First-principles data

PET-MAD-S 1.6 (machine-learned potential) gives Ge4Si (space group #119) a formation energy of 0.0 eV/atom.
DFT (LDA) predicts that Hf2TaTiN4 (space group #65) (remark: doubtful: it includes the strain energy of another functional's geometry) has a formation energy of -2.2 eV/atom.
DFT (PBE) gives IrPtCu6 (space group P-6m2) (remark: doubtful: it includes the strain energy of another functional's geometry) a formation energy of 0.0 eV/atom.
DFT (PBEsol) predicts that In6PAs2Sb3 (space group P3m1) has a formation energy of -0.1 eV/atom.
DFT (PBEsol) predicts that AuAg2CuIn (space group #160) has a formation energy of 0.1 eV/atom.
DFT (PBEsol) predicts that Fe2Co3Ni3 (space group #115) has a formation energy of 0.0 eV/atom.
optB88-vdW gives Ge2Si3C5 (space group #160) a formation energy of 0.5 eV/atom.
PBE+D3 predicts that MgHg2ZnS4 (space group #156) (remark: doubtful: it includes the strain energy of another functional's geometry) has a formation energy of -0.9 eV/atom.
DFT (PBE) predicts that TaPtAl2 (space group I4/mmm) has a formation energy of -0.3 eV/atom.
PET-OMAD-S (machine-learned potential) predicts that Al2PAs (space group #156) has a formation energy of -0.5 eV/atom.
DFT (PBEsol) gives Ni2Cu3 (space group #12) a formation energy of 0.0 eV/atom.
DFT (LDA) predicts that Sr2NbPbO6 (space group P4/mmm) has a formation energy of -2.8 eV/atom.
rSCAN predicts that R-phase bismuth iron oxide (remark: doubtful: it includes the strain energy of another functional's geometry) has a formation energy of -1.5 eV/atom.
DFT (PBE) predicts that GeSiO4 (space group #82) has a formation energy of -2.2 eV/atom.
DFT (PBEsol) predicts that CuSbC2O6 (space group R-3) has a formation energy of -1.1 eV/atom.
DFT (PBEsol) gives Pd2In3 (space group P-3m1) a formation energy of -0.5 eV/atom. In experiments on it, the formation enthalpy is -285 kJ/mol, or -0.5908 eV/atom (300 K, high-temperature direct drop calorimetry).
optB88-vdW gives Sn2Si3C4Ge (space group #160) a formation energy of 0.3 eV/atom.
DFT (PBE) predicts that Cd2AsCl (space group #160) has a formation energy of -0.4 eV/atom.
PBE+D3 gives Hg3S2Se (space group C2) a formation energy of -0.2 eV/atom.
DFT (r2SCAN) predicts that AuPdSn2 (space group #156) has a formation energy of -0.3 eV/atom.
PET-MAD-S 1.6 (machine-learned potential) gives Pd2CuIn (space group #156) a formation energy of 0.0 eV/atom.
PBE+rVV10L predicts that Sc3Si6N11 (space group P4bm) (remark: doubtful: it includes the strain energy of another functional's geometry) has a formation energy of -1.3 eV/atom.
DFT (PBE) gives NiFe (space group #10) a formation energy of 0.0 eV/atom.
PBE+U predicts that RbNa2NiF5 (space group #127) has a formation energy of -2.6 eV/atom.
DFT (PBE) gives Pb2RuNbO6 (space group I4/m) a formation energy of -1.6 eV/atom.
PET-OMat-S (machine-learned potential) gives Re3Mn3Pt2 (space group #38) a formation energy of -0.1 eV/atom.
DFT (PBE) gives FeNi5O6 (space group #12) (remark: not the ground state) a formation energy of -0.6 eV/atom.
rev-vdW-DF2 predicts that As2SiWO8 (space group #6) has a formation energy of -1.8 eV/atom.
DFT (PBE) predicts that NbZrTi2O8 (space group #119) (remark: doubtful: it includes the strain energy of another functional's geometry) has a formation energy of -2.9 eV/atom.
DFT (PBE) gives Ti4C3N (space group R-3m) a formation energy of -1.1 eV/atom.
PET-OMat-S (machine-learned potential) predicts that Ge2HfN4 (space group Pm) has a formation energy of -0.5 eV/atom.
DFT (PBEsol) predicts that PbSnSSe (space group P4/mmm) has a formation energy of -0.5 eV/atom.